{"compound": "RuCo6Ag3", "space_group": "P3m1, #156", "method": "r2SCAN meta-GGA", "DOS near E_F (about ±0.2 eV) [states/eV per atom]": 0.707, "spin polarisation in the vicinity of the Fermi level [%]": -38.42, "max. atomic spin moment m_s [μB]": 1.931}
{"compound": "CrPt12Zn3", "space_group": "P4/mmm, #123", "method": "DFT (PBEsol)", "magnetization M [μB per atom]": 0.12}
{"compound": "MnBSn", "space_group": "P21/m, #11", "method": "PET-OMat-S (machine-learned potential)", "ΔH_f [eV/atom]": 0.24}
{"compound": "NaLiSn4Cl10", "space_group": "I422, #97", "method": "HSE06@PBE", "calculated VBM–CBM gap [eV]": 3.63}
{"compound": "wurtzite-stannite Cu2CdSiS4", "method": "SevenNet-l3i5 (machine-learned potential)", "mean atomic volume [Å3/atom]": 19.5, "expt.": "volume 19.24 Å³/atom (diffraction)"}
{"compound": "LiTiCoSn", "space_group": "F-43m, #216", "method": "r2SCAN meta-GGA", "K_0 [GPa]": 135}
{"compound": "PbCdSn2TeSe3", "space_group": "Pmm2", "method": "r2SCAN meta-GGA", "ΔE relative to the Pmmm configuration [meV/atom]": 2.847}
{"compound": "CuGaP2Se6", "space_group": "P-31c, #163", "method": "OFR2", "remark": "doubtful: it includes the strain energy of another functional's geometry", "ΔH_f [eV/atom]": -0.20}
{"compound": "MnIn2S2Se2", "space_group": "C2", "system": "spins up-up-down", "method": "HSE06 hybrid DFT", "max. atomic spin moment m_s [μB]": 4.422, "relative total energy (ferromagnetic start = 0) [meV per Mn atom]": -2.578}
{"compound": "Ti4Ni4GeSi3", "space_group": "Pm, #6", "system": "uniaxial strain ε = -0.5% along [100]", "method": "DFT (PBEsol)", "cell parameter a [Å]": 6.088, "length of lattice vector b [Å]": 3.652, "length of lattice vector c [Å]": 6.992, "density [g/cm3]": 6.228, "mean nearest-neighbor separation [Å]": 2.385, "min. Ti–1NN distance [Å]": 2.558}
{"compound": "RuNiAl", "space_group": "P3m1, #156", "method": "MS-B86bl", "magnetization M [μB per atom]": 0.17}
{"compound": "Bi2Se2ICl", "space_group": "P3m1, #156", "method": "rev-vdW-DF2", "mean atomic volume [Å3/atom]": 32.1}
{"compound": "Fe2AsBr", "space_group": "R3m", "method": "DFT (PBEsol)", "remark": "not the ground state", "ΔH_f [eV/atom]": 0.23}
{"compound": "ZnIrBr6", "space_group": "P-3, #147", "method": "DFT-LDA", "remark": "doubtful: it includes the strain energy of another functional's geometry", "ΔH_f [eV/atom]": -0.78}
{"compound": "Ti2NbCu6Al3", "space_group": "P4/mmm, #123", "system": "-1.5% (001) biaxial strain", "method": "HSE06 hybrid DFT", "mean atomic volume [Å3/atom]": 13.8}
{"compound": "La2NiAl4Ge2", "space_group": "I4/mmm, #139", "method": "DFT (PBEsol)", "DOS near E_F (about ±0.2 eV) [states/eV per atom]": 0.502}
{"compound": "Nb3Pt2", "space_group": "I4/mmm, #139", "method": "HSE06 hybrid DFT", "remark": "doubtful: it includes the strain energy of another functional's geometry", "ΔH_f [eV/atom]": -0.54}
{"compound": "In3GaPAs3", "space_group": "Cm", "system": "-2% biaxial strain in the (001) plane", "method": "GW (G₀W₀@r2SCAN)", "calculated direct band gap [eV]": 0.675}
{"compound": "Sr4CaCu", "space_group": "P4/mmm, #123", "method": "HSE06 hybrid DFT", "remark": "doubtful", "DOS near E_F (about ±0.2 eV) [states/eV per atom]": 0.949}
{"compound": "AlSCl", "space_group": "R3m", "method": "GLLB-SC", "calculated direct band gap [eV]": 6.863}
{"compound": "IrCu4Ag", "space_group": "P3m1, #156", "method": "MACE-MPA-0 (machine-learned potential)", "mean atomic volume [Å3/atom]": 13.6}
{"compound": "MgWO4", "space_group": "I41/a", "method": "r2SCAN meta-GGA", "electron band mass [m0]": 1.37}
{"compound": "FeGe2", "space_group": "I4/mcm, #140", "method": "r2SCAN-L", "magnetization M [μB per atom]": 0.44}
{"compound": "FeCo5Cd2", "space_group": "I4/mmm", "method": "r2SCAN meta-GGA", "ΔH_f [eV/atom]": 0.12}